- HgCd5S4Se2 (space group P3m1): HSE06 hybrid DFT calculated E_g (direct) 1.303 eV
- Mg2SiS4 (space group P-3m1), -1% strain applied along the [11-20] axis: DFT (PBEsol) effective mass of electrons 0.32 m0
- CsNpAgS3 (space group Cmcm), +1.2% biaxial strain in the (001) plane: HSE06 hybrid DFT highest spin moment of any atom 2.935 Bohr magnetons
- RuPdAs (space group F-43m): HSE06 hybrid DFT formation energy per atom -0.36 eV per atom
- C16H8N2 (space group P-1): TASK effective mass of electrons 2.40 m0
- ZrSnO3 (space group Amm2), -0.5% equibiaxial strain in (010): HSE06 hybrid DFT calculated bandgap energy 2.89 eV
- NiMoTi2 (space group Fm-3m): DFT (PBEsol) formation energy per atom -0.30 eV per atom
- C3H12GaN (space group R3m): HSE06+D3(BJ) V/N 9.1 Å³/atom [expt.: volume 9.78 Å³/atom (150 K, diffraction)]
- Ge2Si7C (space group R3m): r2SCAN meta-GGA crystallographic density D_x 3.132 g cm⁻³, average distance from each atom to its closest neighbor 2.232 Å, cell parameter a 3.756 Å, cell length c 46.06 Å, average Ge-site bond length (4 nearest neighbors) 2.322 Å
- RbGaHf2O6 (space group P4/mmm), +4.5% biaxial strain in the (110) plane, other dimensions held: DFT (PBEsol) average in-plane stress (tensile positive) 13.17 GPa
- CaMg5ZnCu (space group C2/m): HSE12s (remark: doubtful: it includes the strain energy of another functional's geometry) energy relative to the ordered Imm2 structure 1.138 meV per atom
- KO2Cl (space group Cmcm): r2SCAN meta-GGA V/N 17.7 Å³/atom [expt.: volume 18.07 Å³/atom (293 K, diffraction)]
- CoZr4N5 (space group I4/m): r2SCAN meta-GGA (remark: not the ground state) formation energy per atom -1.58 eV per atom
- Ga2B4N5Sb (space group P3m1): rVV10 calculated bandgap energy 0.00 eV
- AlFe6Si (space group P-6m2): DFT (PBEsol) V/N 11.2 Å³/atom
- SnMg2SiAs4 (space group I-4), +1% equibiaxial strain in (100): DFT-LDA effective mass of electrons 0.09 m0
- NiTiO3 (space group R3): HSE06 hybrid DFT calculated bandgap energy 2.93 eV
- arsenic pentachloride (space group C2/m): r2SCAN+D3(BJ) effective mass of electrons 0.52 m0
- SnZrPb2O6 (space group Pmm2): MS1 effective mass of electrons 0.35 m0
- LaCsOTe (space group R3m): HSE06 hybrid DFT calculated bandgap energy 1.48 eV
- Ni6In2SnSb (space group P-6m2): r2SCAN meta-GGA formation energy per atom -0.12 eV per atom
- MgMnNb6 (space group Pm-3), -2.4% strain applied along the [111] axis: DFT (PBEsol) (remark: doubtful: the average over energy may be far from the value at the Fermi level itself, and can even change the other way) D(E) averaged from about 0.2 eV below to about 0.2 eV above E_F 0.735 states/eV per atom
- C2N4O4S3 (space group C2/c), at 3 gigapascals: HSE06+D3 calculated bandgap energy 2.50 eV
- rubidium iodide (space group R3m): HSE06+BSE E_b (lowest direct exciton) 0.676 eV, lowest optically allowed excitonic transition energy 3.983 eV, index of refraction at 589 nm (excitons included) 1.898 [expt.: RbI (Fm-3m): exciton binding energy 0.5 eV (from Wannier series, n=1 and 2 lines, optical exciton series); RbI (cubic, Fm-3m): refractive index 1.6474 (at 589 nm, 298 K)]